DFT results

At the r2SCAN meta-GGA level, monoclinic AgO10S3 (C2/c) shows a compression modulus of 22 GPa.

According to r2SCAN meta-GGA, trigonal LiO6TaTe (P-31c) has a compression modulus of 70 GPa.

According to r2SCAN+rVV10, trigonal AlBe4C2N (P3m1) has a compression modulus of 204 GPa.

At the r2SCAN+rVV10 level, monoclinic NiP2 (C2/c) shows a compression modulus of 123 GPa.

According to r2SCAN meta-GGA, ThRu3 (Cmcm) has a compression modulus of 160 GPa.

At the r2SCAN meta-GGA level, cubic CrLi2O4 (Fd-3m) shows a compression modulus of 78 GPa.

At the r2SCAN meta-GGA level, triclinic As3Ga7O18 (P-1) shows a compression modulus of 154 GPa.

According to r2SCAN+U, triclinic AlAsNb7O32V7 (P1) has a compression modulus of 227 GPa.

At the r2SCAN meta-GGA level, CsNaSr6Nb16O32 (Pm) shows a compression modulus of 145 GPa.

At the r2SCAN meta-GGA level, chalcopyrite AlCuS2 (I-42d) shows a compression modulus of 88 GPa. Experimentally, AlCuS2 (I-42d) has a bulk modulus of 99 GPa (300 K, X-ray diffraction under pressure).

According to r2SCAN meta-GGA, monoclinic S8Ti5 (C2/m) has a compression modulus of 74 GPa.

At the r2SCAN+rVV10 level, tetragonal BrSb5Sr8 (I-4) shows a compression modulus of 34 GPa.

According to r2SCAN meta-GGA, rhombohedral LuO6ScSr3 (R-3c) has a compression modulus of 105 GPa.

According to r2SCAN meta-GGA, cubic As3BiO6 (P4332) has a compression modulus of 15 GPa.

At the r2SCAN meta-GGA level, AgCd2AlS4 (I-42m) shows a compression modulus of 64 GPa.

At the r2SCAN meta-GGA level, Cd2Pt2O7 (Fd-3m) shows a compression modulus of 184 GPa.

According to r2SCAN meta-GGA, rhombohedral Al8IrNi8Si2 (R3m) has a compression modulus of 176 GPa.

At the r2SCAN meta-GGA level, tetragonal Al2Pt2SiZn (I-42d) shows a compression modulus of 148 GPa.

At the DFT (PBEsol) level, cubic Au3CoPb4Y4 (P-43m) shows a compression modulus of 82 GPa.

According to r2SCAN meta-GGA, triclinic F8Ga4H3O4Rb (P1) has a compression modulus of 69 GPa.

According to r2SCAN+rVV10, orthorhombic Ge2La5Te2 (Cmce) has a compression modulus of 50 GPa.

According to r2SCAN meta-GGA, monoclinic In2O2Ti (C2/m) has a compression modulus of 42 GPa.

At the r2SCAN+rVV10 level, Sc2Si2Te3Se2S (P1) shows a compression modulus of 27 GPa.

At the r2SCAN meta-GGA level, monoclinic BiO2SSb (P21) shows a compression modulus of 21 GPa.